Calculated properties

MACE-MPA-0 (machine-learned potential) gives Cu6In3ScGa2O12 [P-31m, No. 162] an E_form of -1.51 eV per atom. DFT-r2SCAN gives TiZrSnSiO8 [P-1, No. 2] (remark: doubtful) an average electron effective mass of 2.12 m_0. PET-OMAD-S (machine-learned potential) gives an YScInN3(11-20) slab [P3m1, No. 156] (film thickness 10.1 Å) a surface energy σ of 2.05 J m-2. PBE+D3(BJ) gives a sheet of Pt3SSe5 [Cm] (1 layer) (remark: doubtful) an ionisation energy of 5.61 eV. DFT-PBE gives a (110) film of Ge2N2O (about 9 Å thick, with Sb for the outermost N) a mean nearest-neighbour distance of 1.931 Å, a thickness d from the bottommost to the topmost atom of 9.674 Å and a minimum distance d_min from a substitution site to any atom in the rest of the slab of 2.638 Å. DFT (LDA) predicts that V_Sr^{0} in cubic perovskite SrTiO3 (calculated in a cell of 35 atoms) has an average nearest-neighbor outward relaxation at the defect site of 0.082 Å and a maximum host-atom displacement of 0.100 Å. DFT-r2SCAN gives rhombohedral BiFeO3 an a-axis lattice constant of 5.577 Å and a unit-cell edge length c of 13.87 Å. When it is measured, a = 5.572, c = 13.835 Å (10 K, diffraction). DFT-PBE predicts that a LaB6(110) slab [Pm-3m, No. 221] (film thickness 5.9 Å) has a surface energy σ of 2.81 J m-2.